compound & space group & case & functional & remark & result & measured \\
\hline
Co & Fd-3m & - & GGA-PBE & - & density of states within about 0.2 eV of the Fermi level 1.138 states/eV per atom; spin polarisation near the Fermi level -67.92 %; largest spin moment on one atom 1.731 μB & Co (phase not stated): ordered moment 1.71 μB (for Co, spin moment, 3d plus 4s, neutron diffraction) \\
Ni₃Sn₂Bi₂ & Cm & +1% strain applied along the [100] axis & r2SCAN+rVV10 & - & density of states within about 0.2 eV of the Fermi level 0.410 states/eV per atom & - \\
titanium monosilicide & Cmmm & +1% strain applied along the [100] axis & GGA-PBE & - & density of states within about 0.2 eV of the Fermi level 0.560 states/eV per atom; energy relative to the unstrained cell 0.316 meV/atom; uniaxial stress, positive in tension 1.027 GPa & - \\
In₂AlNAs₂ & P3m1 & at 4.5 gigapascals & GGA-PBEsol & - & density of states within about 0.2 eV of the Fermi level 0.195 states/eV per atom & - \\
C15 TaV₂ & Fd3̄m & +2% uniaxial deformation along [001], cell otherwise fixed & GGA-PBEsol & - & density of states within about 0.2 eV of the Fermi level 1.520 states/eV per atom; energy relative to the unstrained cell 4.866 meV/atom; uniaxial stress, positive in tension 5.222 GPa & - \\
Al4P3 & R-3m & on the lattice of Sn4P3 & DFT-LDA & doubtful & density of states within about 0.2 eV of the Fermi level 0.401 states/eV per atom & - \\
Sr₂MgReO₆ & Fm3̄m & +3.6% [001]/[110] shear strain & GGA-PBEsol & - & density of states within about 0.2 eV of the Fermi level 0.394 states/eV per atom; spin polarisation near the Fermi level 57.86 %; largest spin moment on one atom 0.578 μB & - \\
CoNiGe₂ & Pmc2₁ & -2% (100) biaxial strain & GGA-PBE & doubtful & density of states within about 0.2 eV of the Fermi level 0.329 states/eV per atom & - \\
CoGeH₃ & Cmcm & lattice parameters set to CoSnH₃ values & rev-vdW-DF2 & - & density of states within about 0.2 eV of the Fermi level 0.493 states/eV per atom & - \\
Co5Pd3 & C2/m & -4.5% uniaxial strain along [010] & vdW-DF-cx & - & density of states within about 0.2 eV of the Fermi level 1.030 states/eV per atom; spin polarisation near the Fermi level -72.91 %; largest spin moment on one atom 1.819 μB & - \\
cubic perovskite SrFeO3 & Pm-3m & - & LDA (VWN) & - & density of states within about 0.2 eV of the Fermi level 0.230 states/eV per atom; spin polarisation near the Fermi level -31.73 %; largest spin moment on one atom 2.654 μB & ordered moment 2.96 μB (cubic perovskite, single crystal, for Fe, 2 K, single-crystal neutron diffraction) \\
MoReS2Se2 & P-6m2 & - & rev-vdW-DF2 & - & density of states within about 0.2 eV of the Fermi level 0.399 states/eV per atom & - \\
AgGaSeTe & P4mm & - & optB86b-vdW & doubtful & density of states within about 0.2 eV of the Fermi level 0.545 states/eV per atom & - \\
KC & F-43m & - & TPSS & - & density of states within about 0.2 eV of the Fermi level 3.500 states/eV per atom; mean Fermi velocity 0.829 10⁵ m/s & - \\
W₃NbC₄ & P4/mmm & - & WC & - & density of states within about 0.2 eV of the Fermi level 0.488 states/eV per atom & - \\
Fe2Pt3PdNi2 & Pmm2 & -2.4% uniaxial strain along [001] & DFT-LDA & - & density of states within about 0.2 eV of the Fermi level 0.975 states/eV per atom; spin polarisation near the Fermi level -53.01 %; largest spin moment on one atom 3.122 μB & - \\
MnP-type nickel germanide & - & +2% (001) biaxial strain & GGA-PBEsol & - & density of states within about 0.2 eV of the Fermi level 0.283 states/eV per atom; energy relative to the unstrained cell 6.451 meV/atom; mean in-plane stress, positive in tension 4.071 GPa & - \\
RuCoPtSi₆ & Imm2 & +1.5% (100) biaxial strain & LAK & - & density of states within about 0.2 eV of the Fermi level 0.175 states/eV per atom; energy relative to the unstrained cell 6.097 meV/atom; mean in-plane stress, positive in tension 4.743 GPa & - \\
CdSbSnI & Pmmn & lattice parameters set to CdSbSnBr values & GGA-PBEsol & - & density of states within about 0.2 eV of the Fermi level 0.378 states/eV per atom & - \\
FeRhPdNi & Pmmm & - & GGA-PBE & - & density of states within about 0.2 eV of the Fermi level 0.771 states/eV per atom; mean Fermi velocity 3.610 10⁵ m/s; spin polarisation near the Fermi level -18.02 %; largest spin moment on one atom 3.110 μB & - \\
cobalt monoboride & Pnma & -1% strain applied along the [100] axis & DFT-LDA & doubtful & density of states within about 0.2 eV of the Fermi level 0.146 states/eV per atom & - \\
hafnium monosilicide & Cmmm & lattice parameters set to TiSi values & revPBE & - & density of states within about 0.2 eV of the Fermi level 0.334 states/eV per atom; mean Fermi velocity 6.438 10⁵ m/s & - \\
TiS & R-3m & - & GGA-PBEsol & - & density of states within about 0.2 eV of the Fermi level 0.792 states/eV per atom & - \\
CoPdNiSi₆ & Imm2 & - & GGA-PBEsol & - & density of states within about 0.2 eV of the Fermi level 0.171 states/eV per atom & - \\